Simulation summary

At the r²SCAN level, CaCu<sub>5</sub> in P6/mmm, No. 191 shows an atomic volume of 14.7 A^3/atom.

At the r²SCAN level, Y2NiIn8 in P4/mmm shows an atomic volume of 23.0 A^3/atom.

According to r²SCAN, Ca<sub>8</sub>Nb<sub>8</sub>O<sub>24</sub>N in Pm, No. 6 (nonmagnetic calculation) has an atomic volume of 12.0 A^3/atom.

According to r²SCAN, Mg<sub>2</sub>VN<sub>3</sub> in Cmc2<sub>1</sub>, No. 36 has an atomic volume of 12.0 A^3/atom.

According to r²SCAN, Hf<sub>2</sub>GaSb<sub>3</sub> in P-4m2, No. 115 has an atomic volume of 22.1 A^3/atom.

At the HSE06 level, Sc2MoO6 in P42/mnm shows an atomic volume of 11.6 A^3/atom.

When CsNdO2 (P63/mmc) is measured, the volume is 20.03 Å³/atom (diffraction). According to HSEsol, CsNdO<sub>2</sub> in P6<sub>3</sub>/mmc, No. 194 has an atomic volume of 19.5 A^3/atom.

According to r²SCAN, LaRhGe in P2<sub>1</sub>/c, No. 14 has an atomic volume of 21.9 A^3/atom.